Simulation summary

Bi2Te2Se (R-3m), -1.5% biaxial strain in the (0001) plane by SevenNet-0+D3(BJ) (machine-learned potential) (remark: without LO-TO splitting) -> top optical phonon 149 cm-1; vs lab value: Bi2Te2Se (R-3m): highest zone-centre phonon = 155 cm⁻¹ (at 10 K, by Raman scattering, on a single crystal)
Cd2BiPTe6 (P31m, trigonal) by MS2 -> density of states within about 0.2 eV of the Fermi level 0.429 states/eV per atom
MgBrI (P3m1, trigonal) by PBE+D3(BJ) -> lowest optical phonon at the zone centre (negative if imaginary) 78.42 cm⁻¹
YSc2InN4 (P2/m, monoclinic), [100]–[010] shear strain: +3% by hybrid DFT (HSE06) (remark: doubtful: it includes the strain energy of another functional's geometry) -> energy relative to the unstrained cell 4.993 meV/atom
stannite-type CZTSe, +1.6% [100] uniaxial strain by DFT (r2SCAN) -> lattice constant c 11.36 Å, density 5.610 g/cm³, mean distance to the nearest neighbour 2.441 Å, shortest distance from Se to its first shell of neighbours 2.410 Å, longest distance from Se to its first shell of neighbours 2.589 Å, mean transverse strain -0.604 %; vs lab value: unstrained Cu2ZnSnSe4 (stannite, I-42m): density = 5.67 g/cm³ (298 K); unstrained Cu2ZnSnSe4 (I-42m): a = 5.688, c = 11.338 Å (diffraction)
WReTe4 (P-6m2, hexagonal), under 6 GPa by DFT (r2SCAN) -> calculated band gap 0.00 eV
V2Co9Ni12C6 (Fm-3m, cubic) by DFT-PBE -> lattice constant a 10.30 Å
ordered MoS0.5SeTe0.5 (P3m1, trigonal), +1.6% biaxial (0001) strain at constant perpendicular cell length by PBE0@PBE -> calculated smallest direct gap 1.880 eV